Computed values

Q: What does GLLB-SC give for hexagonal WSeTe (P6̄m2) (+3% biaxial strain in the (0001) plane)?
A: The computed electronic band gap is 0.47 eV.

Q: What does optB88-vdW give for rhombohedral ordered MoS₁.₅Se₀.₅ (R3m)?
A: The computed direct band gap is 1.319 eV.

Q: What does PBE0@PBE give for wurtzite carborundum (-1% biaxial strain in the (0001) plane)?
A: The computed direct band gap is 5.840 eV.
Experiment gives unstrained SiC (cubic, F-43m) a smallest direct gap of 6.0 eV (300 K).

Q: What does DFT-PBEsol give for trigonal Cs₂PbSiO₄ (P3̄m1)?
A: The E_form is -1.09 eV atom⁻¹.

Task: estimate the WC result for cubic Cu₂AuSn (F4̄3m).
Answer: density of states within about 0.2 eV of the Fermi energy 0.238 states/eV per atom and mean carrier speed at the Fermi energy 10.81 10⁵ m/s

Task: estimate the HSE06@PBE result for wurtzite zinc monoselenide (P6₃mc) (+1% uniaxial strain along [0001]).
Answer: computed electronic band gap 2.36 eV
In experiments on unstrained ZnSe (wurtzite, P63mc), the band gap is 2.8 eV (0 K, direct).

Task: estimate the SevenNet-l3i5 (machine-learned potential) result for monoclinic ordered CoGe₀.₂₅Si₀.₇₅ (P2₁).
Answer: lowest zone-centre optic mode frequency (negative when imaginary) 110.6 cm⁻¹

Task: estimate the DFT-PBEsol result for Cd2WC2 (Imm2).
Answer: volume 18.4 Å³ per atom

Task: estimate the DFT-PBEsol result for a 2D slab of ordered MoS₀.₂₅Se₀.₂₅Te₁.₅ (-3% biaxial strain in its plane).
Answer: mean nearest-neighbour distance 2.597 Å, height difference Δz between the highest and lowest atoms 11.07 Å, shortest center-to-vertex distance in the Te coordination polyhedron 2.677 Å and longest Te–X distance (X = first-shell neighbor) 2.777 Å

Q: What does PET-MAD-S 1.6 (machine-learned potential) give for rhombohedral ordered Ga₀.₅In₁.₅O₃ (R3)?
A: The volume is 11.9 Å³ per atom.

Q: What does DFT-PBEsol give for tetragonal ordered Zr₀.₇₅Ti₀.₂₅Se₂ (I4̄2m)?
A: The volume is 23.1 Å³ per atom.

Task: estimate the DFT (r2SCAN) result for monoclinic TiTaNbSi₆ (P2).
Answer: ρ 6.315 g cm⁻³, mean nearest-neighbour distance 2.561 Å, cell length a 4.752 Å, lattice constant b 6.567 Å, lattice parameter c 4.765 Å and β (conventional cell) 119.9 deg

Q: What does PET-OMat-S (machine-learned potential) give for tetragonal LaNi₂Ge₂ (I4/mmm)?
A: The E_form is -0.69 eV atom⁻¹.

Q: What does DFT-PBEsol give for monoclinic WMo₂N₃ (C2/m) (-1.2% uniaxial strain along [001])?
A: The longest W–X distance (X = first-shell neighbor) is 2.154 Å and the ⟨ε⊥⟩ is 0.346 %.

Q: What does GFN1-xTB (tight binding) give for fluorite-type nickel disilicide?
A: The volume is 15.0 Å³ per atom.
In experiments on NiSi2 (Fm-3m), the volume is 13.17 Å³/atom (diffraction).

Q: What does PBE+D3(BJ) give for rhombohedral AgLi₅AlSn (R3m)?
A: The volume is 16.2 Å³ per atom.